DFT results

CaTi2O4-type magnesium chromite
functional: HSEsol
theoretical energy gap: 3.87 eV
measured: MgCr2O4 (Fd-3m): band gap = 3.1 eV (nanostructure)

KBOC (R3m)
functional: AM05
theoretical energy gap: 5.50 eV

cubic scandium oxide, single point on the r2SCAN geometry
functional: r2SCAN with spin-orbit coupling
theoretical energy gap: 4.43 eV
measured: band gap = 6.3 eV

NaCl-type calcium selenide, cell and ions relaxed in r2SCAN+rVV10
functional: an optimally tuned hybrid with spin-orbit coupling
theoretical energy gap: 3.65 eV
measured: band gap = 3.85 eV (NaCl type, single crystal, 2 K, indirect, X conduction band to Γ valence band)

Eu2ZnGe2OS6 (P-421m)
functional: r2SCANh
theoretical energy gap: 1.19 eV
measured: band gap = 2.35 eV (powder, diffuse reflectance)

FeCr2O4 (Fd-3m)
functional: B3LYP
theoretical energy gap: 3.14 eV
measured: FeCr2O4 (Fddd): band gap = 2.5 eV (single crystal, 10 K, optical conductivity onset from reflectivity)

B1 strontium telluride, cell and ions relaxed in r2SCAN+rVV10
functional: DD-r2SCANH with spin-orbit coupling
theoretical energy gap: 2.74 eV
measured: smallest direct gap = 3.6 eV (optical spectroscopy)

ferroelectric LiTaO3 (R3c), on the r2SCAN structure
functional: DD-RSH-CAM with spin-orbit coupling
theoretical energy gap: 6.47 eV
measured: band gap = 4.7 eV

rhombohedral cesium germanium bromide, cell and ions relaxed in r2SCAN+rVV10
functional: G0W0@r2SCAN
theoretical energy gap: 2.24 eV

defect chalcopyrite ZnGa2Se4 (I-4), on the r2SCAN structure
functional: HISS
theoretical energy gap: 2.92 eV
measured: band gap = 2.2 eV (defect chalcopyrite, 298 K, approximate)

LiCrGe2O6 (P21/c)
functional: AM05
theoretical energy gap: 1.77 eV

inverse spinel nickel ferrite (Imma), after r2SCAN+U structural relaxation
functional: G0W0@r2SCAN+U
theoretical energy gap: 2.74 eV